- CaNbF6 (No. 166): r²SCAN density ρ 2.72 g cm⁻³, energy relative to the most stable decomposition products 28 meV per atom, cohesive energy E_c 5.33 eV per atom
- CoAsS (110) surface (No. 31), without spin polarization: r²SCAN specific surface energy 0.94 J/m²
- CaAs2P (P-1): r²SCAN+rVV10 bulk modulus B 49 GPa
- L12 Ni3Si: r²SCAN density ρ 8.13 g cm⁻³, energy relative to the most stable decomposition products -16 meV per atom, electronic density of states at the Fermi level N(E_F) 0.51 per eV per atom [measured: density 7.91 g/cm³ (X-ray)]
- Ag2Mn3(P2O7)2 (No. 2): r²SCAN+U calculated bandgap 2.38 eV
- CsCl-type IrGa (Pm-3m), compare: structure: LDA V_LDA 13.47 A^3/atom, formation energy in the local density approximation -0.401 eV per atom [measured: volume 13.55 Å³/atom (diffraction), formation enthalpy -86.6 kJ/mol (298 K, direct synthesis calorimetry)]
- MoCoAs (No. 62): r²SCAN density ρ 9.58 g cm⁻³, energy relative to the most stable decomposition products 94 meV per atom, cohesive energy E_c 4.53 eV per atom, electronic density of states at the Fermi level N(E_F) 0.27 per eV per atom
- ErCr4Al8 (No. 139): GGA-PBEsol modulus of rigidity (G) 85 GPa, modulus of elasticity 200 GPa